AgTa8 in I4/mmm was studied in PBEsol, where its density of states within about 0.4 eV of the Fermi level equals 0.898 states/eV per atom.
Within optB88-vdW, Hf4O in C2/c is found to have a density of states within about 0.4 eV of the Fermi level of 0.609 states/eV per atom.
Within HSE06, the (100) BiAlSr2O6 surface in I4/m (11.1-Å-thick slab) is found to have an ionization potential of 6.58 eV.
Within r2SCAN+D3(BJ), the (0001) RuV2 surface in P-3m1 (13.3-Å-thick slab) is found to have a surface energy of 3.52 J/m2.
The point defect Cd_{Ga} in ordered Ga0.4Al0.6N in Imm2 (1 in every 10 substituted) was studied in HSE06 (remark: doubtful: the cell isn't fully relaxed), where its computed widest gap near the Fermi level equals 3.057 eV, its computed gap between filled and empty levels equals 0.775 eV, its net spin moment of the cell equals 1 μB and its largest spin moment on one atom equals 0.353 μB. When Ga0.4Al0.6N (alloy, P63mc) is measured, the band gap is 5.0 eV (film, 10 K, band-edge photoluminescence peak).
Within PBEsol, the (110) Zn4MoTi5 surface in P4/mmm (8.9-Å-thick slab) is found to have a computed band gap of 0.00 eV.
InAlMgTe4 in Ama2 was studied in PET-OMAD-S (machine-learned potential), where its volume equals 32.8 Å³/atom.
Within PBEsol, RuZnSn4 in I4/mcm (remark: doubtful: the k-mesh, or the interpolation on it, may be too coarse) is found to have a density of states within about 0.4 eV of the Fermi level of 0.300 states/eV per atom.
the (110) ordered BaSe0.5Te0.5 surface in P4/mmm (13.5-Å-thick slab) was studied in PBEsol, where its ionization potential equals 4.37 eV.
Within r2SCAN-L, the neutral point defect Va_{Mg} (site 3 of 3) in VMg6CaO8 in P4/mmm (32-atom supercell) is found to have a computed widest gap near the Fermi level of 0.469 eV and a computed gap between filled and empty levels of 0.469 eV.
Within HSE06, Zn6HfSc2 in P6/mmm is found to have a computed band gap of 0.00 eV.
The point defect Mn_{Ni} (site 1 of 2) in Al4Ni3Rh in P4/mmm (1 in every 12 substituted) was studied in r2SCAN+rVV10, where its density of states within about 0.4 eV of the Fermi level equals 0.461 states/eV per atom.
The neutral point defect V_{Sb} (site 1 of 2) in ordered Ga0.5Al0.5Sb in C222 (24-atom supercell) was studied in LDA (remark: doubtful), where its net spin moment of the cell equals 0.260 μB and its largest spin moment on one atom equals 0.021 μB.
Within PET-MAD-S 1.6+D3(BJ) (machine-learned potential), MgAg2SiTe3S in Cm is found to have a bulk modulus of 48 GPa.
Within mBEEF, CuSbSF2 in Cmcm is found to have a formation energy of -1.30 eV/atom.
Within PBEsol, a neutral Ge vacancy (site 2 of 7) in Sn3Ge7Si2 in P3m1 (36-atom cell) is found to have a density of states within about 0.4 eV of the Fermi level of 0.236 states/eV per atom.
The point defect Y_{Zr} in Fe3MoZr2 in R-3m (1 in every 12 substituted) was studied in r2SCAN, where its substitution energy equals 0.80 eV.
Within r2SCAN+SOC, the (10-10) AgPdZr surface in P63/mmc (12.3-Å-thick slab) is found to have a work function of 3.32 eV.
Within r2SCAN, a (001)-oriented film of Nb (about 14 Å thick, with tantalum in place of the outermost niobium) is found to have a computed band gap of 0.00 eV.
A freestanding sheet of tetragonal BiOBr in P4/nmm (number of layers: 2) was studied in rev-vdW-DF2, where its ionization potential equals 7.32 eV. In the lab, BiOBr (P4/nmm) shows an ionisation energy of 5.94 eV (as-prepared powder, UPS).
Within PBEsol, Zn2RhTa in Cmm2 is found to have a density of states within about 0.4 eV of the Fermi level of 0.465 states/eV per atom, a shear modulus (Hill average) of 68.52 GPa, a Young's modulus (Hill average) of 179.7 GPa, a Poisson's ratio (Hill average) of 0.311, a longitudinal speed of sound in a polycrystal of 4.599 km/s and a transverse speed of sound in a polycrystal of 2.407 km/s.
Within HSE06, the (100) NiRb2H4 surface in I4/mmm (5.9-Å-thick slab) is found to have an electron affinity of 1.18 eV.
In7Mg2 in P-31m was studied in LDA (remark: doubtful: it includes the strain energy of another functional's geometry), where its formation energy equals -0.04 eV/atom.
In substituting for Mg (4-fold site) in Mg9Si5 in P63/m (1 in 18) was studied in r2SCAN, where its substitution energy equals 0.88 eV.
Na substituting for Zr (7-fold site) in Zr5InPb3 in P63/mcm (1 in 20) was studied in TM, where its density of states within about 0.4 eV of the Fermi level equals 0.723 states/eV per atom.
the (010) Y5TeSe5 surface in C2/m (8.6-Å-thick slab) was studied in PBEsol, where its work function equals 3.07 eV.
Within LDA, the (101) AgSr2 surface in I4/mcm (15.8-Å-thick slab) (remark: doubtful) is found to have a density of states within about 0.2 eV of the Fermi level of 0.767 states/eV per atom.
VSe in Pnma was studied in PBEsol, where its formation energy equals -0.65 eV/atom.
Au2Ag3 in Immm was studied in LDA, where its density of states within about 0.2 eV of the Fermi level equals 0.265 states/eV per atom.
Within r2SCAN, the point defect Ge_{Sn} in Sn4AgAu in C2/m (1 in every 16 substituted) is found to have a density of states within about 0.4 eV of the Fermi level of 0.393 states/eV per atom.
Within PBEsol, ScRhAs in Pnma is found to have a formation energy of -1.15 eV/atom.
Ni2CuCo3W2 in C2 was studied in r2SCAN, where its mean distance from Ni to its 14 nearest neighbours equals 2.649 Å and its mean distance from Cu to its 14 nearest neighbours equals 2.651 Å.